Simulation summary

GaAlAsSb [R3m]
functional: PET-OMat-S (machine-learned potential)
single-crystal elastic constant C44: 28.37 GPa

Cu3F2Br4 [I4/mmm]
functional: PET-MAD-S 1.6 (machine-learned potential)
single-crystal elastic constant C44: 10.34 GPa

DyGaO3 [R3c]
functional: MACE-MPA-0 (machine-learned potential)
single-crystal elastic constant C44: 59.86 GPa

Cu (copper) [Fm3̄m]
functional: PBEsol
single-crystal elastic constant C44: 95.04 GPa
observed: C44 = 75.4 GPa (at room temperature, by averaging published measurements, on single crystals)

Pb₃SSe₂ [P3̄m1]
functional: MACE-MPA-0 (machine-learned potential)
single-crystal elastic constant C44: 32.62 GPa
Poisson's ratio (Voigt–Reuss–Hill average): 0.287
speed of sound (longitudinal, polycrystalline): 3.127 km s⁻¹
speed of sound (shear waves, polycrystal): 1.708 km s⁻¹
Debye temperature derived from elastic moduli: 184.1 K

L12 MnPd3 [Pm-3m]
functional: PBE
single-crystal elastic constant C44: 84.89 GPa
maximum atom-resolved spin moment: 3.936 μB
observed: MnPd3 (long-period Cu3Au-type superlattice, I4/mmm): ordered moment = 4.1 μB (powder, for Mn, neutron diffraction)

GaBNP [P3m1]
functional: PET-MAD-S 1.6+D3(BJ) (machine-learned potential)
single-crystal elastic constant C44: 76.39 GPa
Poisson's ratio (Voigt–Reuss–Hill average): 0.220
Vickers hardness (empirical model): 17.09 GPa
speed of sound (longitudinal, polycrystalline): 8.390 km s⁻¹
speed of sound (shear waves, polycrystal): 5.029 km s⁻¹
Debye temperature derived from elastic moduli: 730.8 K

CdZn₅Se₃Te₃ [P3m1]
functional: PBEsol
single-crystal elastic constant C44: 16.88 GPa
Poisson's ratio (Voigt–Reuss–Hill average): 0.328
speed of sound (longitudinal, polycrystalline): 3.782 km s⁻¹
speed of sound (shear waves, polycrystal): 1.915 km s⁻¹
Debye temperature derived from elastic moduli: 215.7 K

Pd₃Ni₃GeSi₂ [P6̄]
functional: PET-OMat-S (machine-learned potential)
single-crystal elastic constant C44: 87.86 GPa

Hf5CN4 [R-3m]
functional: SevenNet-0 (machine-learned potential)
single-crystal elastic constant C44: 122.8 GPa
Poisson's ratio (Voigt–Reuss–Hill average): 0.328
speed of sound (longitudinal, polycrystalline): 5.493 km s⁻¹
speed of sound (shear waves, polycrystal): 2.779 km s⁻¹
Debye temperature derived from elastic moduli: 406.8 K

ordered Cd₀.₅Zn₀.₅Te [P3m1]
functional: bond-order (force field)
single-crystal elastic constant C44: 21.16 GPa
Poisson's ratio (Voigt–Reuss–Hill average): 0.315
speed of sound (longitudinal, polycrystalline): 3.478 km s⁻¹
speed of sound (shear waves, polycrystal): 1.809 km s⁻¹
Debye temperature derived from elastic moduli: 192.4 K

InSbSeTe₂ [R3m]
functional: PBE+D3(BJ)
single-crystal elastic constant C44: 13.12 GPa